| formula | symmetry | case | functional | computed lowest direct bandgap [eV] | experimental value |
|---|---|---|---|---|---|
| Sr2AgO2Br | R-3m, #166 | - | WC | 3.156 | - |
| InGa3P3As | Amm2, #38 | - | HSE06 | 1.716 | - |
| ScNbO4 | Pnc2 | on the lattice of AlNbO4 | HISS | 5.572 | unstrained ScNbO4 (monoclinic wolframite-type, P2/c): band gap 4.8 eV (powder, UV-vis diffuse reflectance) |
| Mg2CdO3 | P42/mmc, #131 | - | r²SCANh | 2.587 | - |